First-principles data

Task: estimate the r2SCAN+rVV10 result for the (111) surface of CsCl-type SrTe (space group Pm-3m).
Answer: semilocal EA 2.68 eV and depth of the valence band maximum below the vacuum level in semilocal DFT 3.52 eV
Measurements on SrTe (Fm-3m) find an electron affinity of 2.4 eV (temperature dependence of conductivity and thermionic emission).

Q: What does r2SCAN+rVV10 give for the (11-20) surface of RbSbF6 (space group R-3)?
A: The semilocal EA is 4.09 eV and the depth of the valence band maximum below the vacuum level in semilocal DFT is 10.34 eV.